Calculated properties

Al2CaSi2 (space group P-3m1), (11-20) surface plane, 4.2 Å thin film
functional: RPBE
calculated band gap: 0.78 eV
lab value: bulk Al2CaSi2 (Al2CaSi2 type, P-3m1): band gap 0 eV (a metal, no gap)

Zn4CdS5 (space group R3m), (11-20) surface plane, 3.8 Å thin film
functional: DFT (PBE)
ionization potential: 6.02 eV

TiHfO4 (space group Pmc21)
functional: MACE-MPA-0+D3(BJ) (machine-learned potential)
shear modulus (Hill average): 25.89 GPa
Young's modulus (Hill average): 70.79 GPa

PtPdSi2 (space group Pmn21), neutral Si interstitial, 32-atom cell
functional: rev-vdW-DF2
density of states within about 0.4 eV of the Fermi level: 0.313 states/eV per atom

pyrite-type MgTe2, (1 1 1) surface plane, 12.3 Å thin film
functional: LAK
ionization potential: 5.80 eV

Al4P3N (space group P-43m), Ge_P center, substituted fraction x = 1/12
functional: mBJ
remark: doubtful
net spin moment of the cell: 1 μB

hexagonal Y2O3 (space group P-3m1), (0001) surface plane, 5.8 Å thin film
functional: HSE06@PBE
calculated band gap: 5.64 eV
lab value: bulk Y2O3 (cubic, Ia-3): band gap 5.6 eV

HfZr3CN3 (space group Amm2), neutral C vacancy, 32-atom cell
functional: DFT (PBEsol)
mean outward shift of the defect site's first shell of neighbours: 0.075 Å
largest shift of a host atom: 0.112 Å

ZnCdSe2 (space group R3m)
functional: HSE03
calculated band gap: 1.59 eV
lab value: ZnCdSe2 (alloy, F-43m): band gap 2.1 eV (experimental value quoted from Adachi's 2009 compilation)

Si4C3Ge (space group I-42m), B_C center (site 1 of 2), substituted fraction x = 1/12
functional: rSCAN
remark: doubtful: it includes the strain energy of another functional's geometry
substitution energy: 0.70 eV

AlGdO3 (space group R-3c)
functional: MACE-MPA-0 (machine-learned potential)
formation energy: -3.42 eV per atom
lab value: AlGdO3 (perovskite, Pnma): formation enthalpy -1785 kJ/mol (298 K)

Al4Ir2Ru2Mo (space group P3m1), neutral Vac_Al center (next to 1 Ir, 3 Mo and 6 Ru), 36-atom supercell
functional: r2SCAN meta-GGA
density of states within about 0.4 eV of the Fermi level: 0.588 states/eV per atom

quartz (SiO2) (space group P3221), (0001) surface plane, 5.5 Å thin film
functional: revPBE
ionization potential: 8.12 eV
lab value: SiO2 (amorphous): ionisation energy 9.4 eV

rock-salt LiI
functional: DFT-LDA
remark: doubtful: it includes the strain energy of another functional's geometry
formation energy: -1.51 eV per atom
lab value: formation enthalpy -64.6 kcal/mol (NaCl type, 298 K)

L12 Ni3Pt, (1 1 1) surface plane, 4.2 Å thin film
functional: DFT (PBE)
mean distance to the nearest neighbour: 2.513 Å
distance between the film's outermost nuclei: 2.131 Å
shortest distance between two atoms: 2.491 Å

cubic AlSb
functional: DFT (PBEsol)
calculated smallest direct gap: 1.470 eV
lab value: smallest direct gap 2.4 eV (zincblende)

Zn4SnMgO6 (space group Cm)
functional: DFT-LDA
bulk modulus: 130 GPa

PdNiGe (space group P3m1), (11-20) surface, 8.1 Å film
functional: DFT (PBE)
calculated band gap: 0.00 eV

VSnTe4 (space group P2/m)
functional: HSE06 hybrid DFT
largest spin moment on one atom: 1.846 μB

orthorhombic CaCl2 (space group Pnnm), (0 1 0) surface plane, 9.6 Å thin film
functional: HSE06@PBE
ionization potential: 8.80 eV

Cd3S2Se (space group P3m1)
functional: r2SCAN meta-GGA
lattice constant a: 4.214 Å
lattice constant c: 10.34 Å

beta-TaNO, (0 0 1) surface plane, 7.6 Å thin film
functional: HSEsol
calculated smallest direct gap: 2.884 eV
lab value: bulk TaNO (P21/c): smallest direct gap 2.67 eV (powder, optical)

BiSbSe3 (space group R3m)
functional: PBEsol+D3
lowest optical phonon at the zone centre (negative if imaginary): 54.19 cm⁻¹

ZrS2, neutral Vac_Zr center in a sheet, -0.75% in-plane biaxial strain, 36-atom supercell
functional: r2SCAN meta-GGA
remark: doubtful: the moment doesn't fit the electron count, so bands are partly filled on this k-mesh
net spin moment of the cell: 3 μB
largest spin moment on one atom: 0.318 μB

Zn6S5Se (space group P3m1), P_S center (site 5 of 5), substituted fraction x = 1/20
functional: r2SCAN meta-GGA
remark: doubtful: the moment doesn't fit the electron count, so bands are partly filled on this k-mesh
net spin moment of the cell: 0.563 μB
largest spin moment on one atom: 0.170 μB

Ga2Al3As3Sb2 (space group R3m), (11-20) surface, 6.2 Å film
functional: DFT (PBEsol)
surface energy: 0.66 J/m²

CuNi2Co (space group Pmm2), (1 1 0) surface plane, 6.0 Å thin film
functional: WC
remark: doubtful: it includes the strain energy of another functional's geometry
surface energy: 2.42 J/m²

RbCs (space group Pm-3m), (1 1 0) surface plane, 20.3 Å thin film
functional: MS2
work function: 2.14 eV

TiZrGe2 (space group P-6m2), (11-20) surface plane, 5.9 Å thin film
functional: PET-OMat-S (machine-learned potential)
surface energy: 1.59 J/m²

TiZrN2 (space group R-3m), (10-10) surface plane, 3.6 Å thin film
functional: DFT (PBEsol)
surface energy: 2.87 J/m²

MoRe3S4Te4 (space group R3m), neutral S-on-Re antisite, 48-atom cell, from the pure elements
functional: DFT (PBEsol)
formation energy: 2.84 eV

TiHfSi2 (space group Pmn21), (1 0 0) surface plane, 5.5 Å thin film
functional: DFT (PBEsol)
density of states within about 0.2 eV of the Fermi level: 0.533 states/eV per atom